{"compound": "TaVGeC", "space_group": "P63mc", "method": "r2SCAN meta-GGA", "incompressibility [GPa]": 206}
{"compound": "ScAgGe", "space_group": "P-62m", "method": "r2SCAN meta-GGA", "calculated E_gap [eV]": 0.0}
{"compound": "TiMnGe", "space_group": "P-62m", "method": "r2SCAN meta-GGA", "minimum anti-site pair energy [eV]": 1.31}
{"compound": "Cs2AgNbS4", "space_group": "Fddd", "method": "r2SCAN+rVV10", "mass per unit volume [g/cm3]": 3.89, "E_hull (compound itself excluded from the hull) [meV/atom]": -35, "atomization energy per atom [eV per atom]": 4.21}
{"compound": "ScNi5", "space_group": "P6/mmm", "system": "(21-30) face", "method": "r2SCAN meta-GGA", "surface energy σ [J/m²]": 2.2}
{"compound": "As4Te5Se", "space_group": "Cm", "method": "HSE06 with spin-orbit coupling", "calculated E_gap [eV]": 0.4}
{"compound": "Li3TlCl6", "space_group": "C2/m", "method": "r2SCAN meta-GGA", "incompressibility [GPa]": 20}
{"compound": "Cu2HfGa", "space_group": "P63/mmc", "method": "r2SCAN meta-GGA", "E_form [eV per atom]": -0.3}
{"compound": "Heusler Au2ZrIn", "space_group": "Fm-3m", "system": "compare: mixture", "method": "RPBE", "V_RPBE [Å^3/atom]": 20.31, "RPBE enthalpy of formation ΔHf at 0 K [eV per atom]": -0.444, "lab value": "volume 19.05 Å³/atom (diffraction)"}
{"compound": "ordered RhIn0.2Ga0.8", "space_group": "P4/mmm", "method": "r2SCAN, from the Fermi surface", "average Drude plasma frequency [eV]": 4.78}
{"compound": "LaLuO3", "space_group": "Pnma", "method": "r2SCAN+rVV10", "mass per unit volume [g/cm3]": 8.29, "E_hull (compound itself excluded from the hull) [meV/atom]": -18, "atomization energy per atom [eV per atom]": 7.32}
{"compound": "Na2InAlTe4", "space_group": "I-4", "method": "an optimally tuned hybrid with spin-orbit coupling", "calculated E_gap [eV]": 3.0}
{"compound": "Ca4N2HI", "space_group": "R-3m", "method": "r2SCAN+rVV10", "average volume per atom [Å^3/atom]": 19}
{"compound": "Au5Cd8", "space_group": "I-43m", "system": "(100) face", "method": "r2SCAN meta-GGA", "remark": "perhaps lowered by a distortion", "surface energy σ [J/m²]": 0.8}
{"compound": "Al2Sn(BO3)2F2", "space_group": "I41/amd", "system": "(101) surface", "method": "r2SCAN meta-GGA", "remark": "may be polar", "surface energy σ [J/m²]": 0.9}
{"compound": "NaCu3Sb2", "space_group": "C2/m", "system": "(20-5) surface", "method": "r2SCAN meta-GGA", "WF [eV]": 3.8}
{"compound": "NaTl-type LiIn", "system": "(111) face", "method": "r2SCAN meta-GGA", "surface energy σ [J/m²]": 0.5}
{"compound": "Hf3C2N", "space_group": "P-3m1", "system": "single cobalt impurity atom", "method": "r2SCAN meta-GGA", "solution energy of Co [eV]": 2.24, "enthalpy of dissolution per Co atom at saturation [eV]": 2.24, "ΔV per Co atom [Å^3]": -1.6}
{"compound": "Mo2BC", "space_group": "Cmcm", "system": "(010) face", "method": "r2SCAN meta-GGA", "O adsorption energy (r2SCAN) [eV]": -0.09, "N adsorption energy (r2SCAN) [eV]": -0.11, "E_ads(N) − E_ads(O) (r2SCAN) [eV]": -0.014}
{"compound": "Zr3Zn2O", "space_group": "P4132", "system": "(110) face", "method": "r2SCAN meta-GGA", "WF [eV]": 3.6}
{"compound": "Hf6Pb2Si", "space_group": "P-62m", "method": "r2SCAN meta-GGA", "shear modulus μ [GPa]": 65, "Young's modulus of elasticity [GPa]": 164}
{"compound": "Ba4As3", "space_group": "I-43d", "method": "r2SCAN meta-GGA", "net magnetization [μB/atom]": 0.0}
{"compound": "LuSi2", "space_group": "I4/mmm", "method": "r2SCAN meta-GGA", "remark": "the magnetic order is undecided", "maximum local magnetic moment [Bohr magnetons]": 0.10, "Js [T]": 0.05, "abs(P(EF)) [%]": 14, "energy gain of the FM state over the most stable alternative spin configuration [meV per magnetic atom]": 0.0}
{"compound": "Ca2Ni7ZnP3", "space_group": "I-4m2", "system": "(001) face", "method": "r2SCAN meta-GGA", "surface energy σ [J/m²]": 1.2}